Calculated properties

r2SCAN+rVV10 run on Pt5Mg2Si3 (P4/mbm) finished: heat of formation = -0.62 eV atom⁻¹
r2SCAN, with faces that a learned potential relaxed and DFT didn't run on clinopyroxene ScNaGe2O6 finished: nanoparticle formation energy ΔEf at a size of 5 nm, using slab models relaxed only with a machine-learned interatomic potential = -2.310 eV atom⁻¹
r2SCAN+rVV10 run on WTaTlO6 (Ima2) finished: heat of formation = -2.47 eV atom⁻¹
the study of doping limits (r2SCAN+rVV10, against HSE06's band edges) run on HfSeS (P3m1) finished: n-type doping limit (E_CBM − EF) = -1.04 eV
GGA-PBEsol run on rocksalt BaO (Fm-3m) finished: density ρ = 6.15 g/cm3, energy above the lowest-energy combination of other phases = -463 meV/atom; vs expt.: density = 6.09 g/cm³ (halite, calculated from molar volume)
r2SCANh run on Ga16Zn8Ge7N32Po (I-42m) finished: average volume per atom = 11.5 Å³/atom
r2SCAN+rVV10 run on Ni3TeSe (P2_1/m) finished: bulk modulus B0 = 95 GPa
a learned potential run on ZnNiSm4 (F-43m), pair: Ni Zn finished: lowest energy to swap two atoms with a machine-learned force field (MLFF-optimized cells, not reoptimized by DFT) = 0.93 eV, energy above the parent crystal of the most favorable other chemical ordering, from a machine-learning interatomic potential in cells optimized by it and not by DFT (smallest cells, or any if clearly below the parent) = 35 meV/atom
HSEsol run on SnCaAs2 (I-42d) finished: heat of formation = -0.56 eV atom⁻¹
r2SCAN meta-GGA run on La2Sn2O7 (P-1) finished: heat of formation = -2.63 eV atom⁻¹; vs expt.: La2Sn2O7 (Fd-3m): formation enthalpy = -3091 kJ/mol (drop solution calorimetry with the oxides' enthalpies)
HSE06 hybrid DFT run on Zr7SiO16 (P1) finished: computed E_gap with SO coupling = 5.63 eV
HSE06 hybrid DFT run on GaV3O9 (C2/c) finished: computed min. direct gap = 3.99 eV
r2SCAN meta-GGA run on GaBa2N(151) surface (Cmcm) finished: E_vac − EF = 1.68 eV
HSE06 with spin-orbit coupling run on sperrylite (PtAs2) finished: computed band gap Eg = 0.64 eV; vs expt.: band gap = 0.5 eV
r2SCAN+rVV10 run on ThK2F6 (P-62m) finished: magnetization M = 0.00 Bohr magnetons per atom
r2SCAN meta-GGA run on RbBS2 (R-3c) finished: computed band gap Eg = 3.18 eV